Calculated properties

According to PBEsol, a Ru6ZrHf5(010) slab in No. 65 (13.6 Å thick film) has a computed band gap of 0.0 eV.

At the HSE06 level, a HgSr2AsSb(100) slab in No. 36 (4.6 Å thick film) shows a computed band gap of 0.7 eV.

At the HSE06 level, TaCs2Br6 in No. 164 shows a computed band gap of 0.0 eV.

According to vdW-DF2, an AuRuLa4(010) slab in No. 15 (12.7 Å thick film) has a computed band gap of 0.0 eV.

According to LAK, Li4OBrCl in Cmcm has a computed band gap of 6.0 eV.

According to HISS+SOC, a GaCuPt2(100) slab in No. 139 (4.0 Å thick film) has a computed band gap of 0.0 eV.

According to PBEsol, a GeTe2(110) slab in No. 122 (6.2 Å thick film) has a computed band gap of 0.0 eV. In experiments on GeTe2 (phase not stated), the optical gap is 0.81 eV (film, annealed at 160 °C, partly crystallised, Tauc plot).

At the HISS level, M-NbDyO4 shows a computed band gap of 5.9 eV. Measurements on NbDyO4 (C2/c) find a band gap of 4.9 eV (monoclinic fergusonite, powder, 300 K, diffuse reflectance).

At the HSE06 level, a CdMgSTe(11-20) slab in No. 160 (6.5 Å thick film) shows a computed band gap of 2.7 eV.

At the r2SCAN level, a NiPt2Ge4(11-20) slab in No. 166 (5.9 Å thick film) shows a computed band gap of 0.0 eV.

At the r2SCAN level, a ScBN2(11-20) slab in No. 156 (9.1 Å thick film) shows a computed band gap of 1.3 eV.

At the HSE06 level, a Zn2BaSi2(100) slab in No. 139 (6.7 Å thick film) shows a computed band gap of 0.0 eV.

According to HSEsol, Cm3CdO4 in No. 221 (remark: not the ground state; doubtful) has a computed band gap of 0.0 eV.

At the HSE06@PBE level, a LiC2HO2(010) slab in No. 2 (9.4 Å thick film) shows a computed band gap of 4.5 eV.

At the HSE06 level, a GaAu5Sc6(010) slab in No. 65 (14.3 Å thick film) shows a computed band gap of 0.0 eV.

At the LDA (VWN) level, a 2D form of BiSeBr in No. 186 (2-layer-thick film) shows a computed band gap of 1.2 eV. As measured, bulk BiSeBr (Pnma) has an optical gap of 1.54 eV (light polarised E perpendicular to c).